| Formula | Space group | Case | Functional | Remark | Result | observed |
|---|---|---|---|---|---|---|
| BaLa2MnO5 | I4/mcm | - | PBE+U | - | cell parameter a 6.956 angstrom; c 11.93 angstrom | - |
| Ru4Co | R-3m | - | PET-OMat-S (machine-learned potential) | - | average volume per atom 13.3 Å^3/atom | - |
| ordered ScIn0.5Ga0.5O3 | P1 | ordered P1 structure with 57% unlike-atom pairs | r²SCAN | doubtful: it includes the strain energy of another functional's geometry | energy measured from that of the Cm ordering with an unlike-pair fraction of 29% -10.61 meV per atom | - |
| germanium disulphide | P6_222 | - | LDA | - | average volume per atom 27.4 Å^3/atom | GeS2 (I-42d): volume = 22.88 Å³/atom (diffraction) |
| Ge2Sb2Se5 | Cm | +0.8% isotropic strain within the (010) plane | r²SCAN | - | strain energy 0.653 meV per atom; ⟨σ_∥⟩ (tension positive) 0.540 GPa | - |
| ordered AlP0.5As0.5 | R3m | +1.5% isotropic strain within the (0001) plane | HSE06@PBE | - | theoretical VBM–CBM gap 2.16 eV | - |
| MgAuN | F-43m | - | LDA | - | density of states within about 0.2 eV of the Fermi energy 0.295 states/eV per atom; Fermi velocity averaged over the Fermi surface 3.154 10⁵ m/s | - |
| AlWCo6 | P-6m2 | - | PET-OMat-S (machine-learned potential) | - | E_form -0.12 eV per atom | - |
| purple plague (gold dialuminide) | Fm-3m | -1.6% uniaxial strain parallel to [001] | PET-OMat-S (machine-learned potential) | - | strain energy -0.065 meV per atom; tension-positive uniaxial stress 0.054 GPa | - |
| Ga2AlAs3 | P3m1 | -1.5% biaxial strain in the (0001) plane | GGA-PBEsol | - | average volume per atom 22.5 Å^3/atom | - |
| PbSnZnTe3 | P3m1 | - | rev-vdW-DF2 | doubtful | density of states within about 0.2 eV of the Fermi energy 0.125 states/eV per atom | - |
| Sc2GeHfO7 | Cm | -1% biaxial strain in the (001) plane | revTPSS | - | average volume per atom 13.6 Å^3/atom | - |
| TaWMo2Si8 | Pmmm | +0.75% biaxial strain in the (100) plane | PET-OMat-S (machine-learned potential) | - | strain energy 1.883 meV per atom; ⟨σ_∥⟩ (tension positive) 2.885 GPa | - |
| tetragonal LaOBiS2 | - | - | HSE03 | - | theoretical minimum direct band gap 1.184 eV | band gap = 1.0 eV (tetragonal layered, CeOBiS2 type, powder, diffuse reflectance) |
| ordered W0.5Mo0.5Si2 | I4_1/amd | - | GGA-PBEsol | - | average volume per atom 13.3 Å^3/atom | - |
| BaPbZr2O6 | Pmm2 | (001)-plane biaxial strain: +3%, cell clamped out of plane | LAK | doubtful | electron effective mass m* 1.04 m0 | - |
| HfZrS4 | - | sheet, -3% biaxial strain in its plane | r²SCAN | doubtful | strain energy 24.19 meV per atom | - |
| rutile magnesium difluoride | - | - | GW (G0W0@PBE) | - | theoretical VBM–CBM gap 11.12 eV | band gap = 12.0 eV |
| rock-salt copper monochloride | - | - | LAK | - | average volume per atom 17.7 Å^3/atom | CuCl (P63mc): volume = 21.25 Å³/atom (diffraction) |
| ZrTi3O8 | C222 | -1.5% uniaxial strain along [001] | rigid-ion Morse (force field) | - | strain energy 1.886 meV per atom; tension-positive uniaxial stress -3.348 GPa | - |
| KMoAl2F6 | Fm-3m | - | GGA-PBE | - | calculated density 2.671 g/cm³; average distance from each atom to its closest neighbor 2.333 angstrom; cell parameter a 9.100 angstrom; avg. NN distance at the Al site (12 neighbors) 3.225 angstrom | - |
| magnesium monoxide | - | - | GGA-PBE | - | theoretical minimum direct band gap 4.233 eV | band gap = 7.83 eV (rock salt) |
| ScBiAl2O6 | P-3m1 | - | HSEsol | - | theoretical minimum direct band gap 3.607 eV | - |
| beta-trisilicon tetranitride | - | initial space group P63/m | PBE+D3 | doubtful: it includes the strain energy of another functional's geometry | total energy with respect to the P31c structure -3.71 meV per atom | - |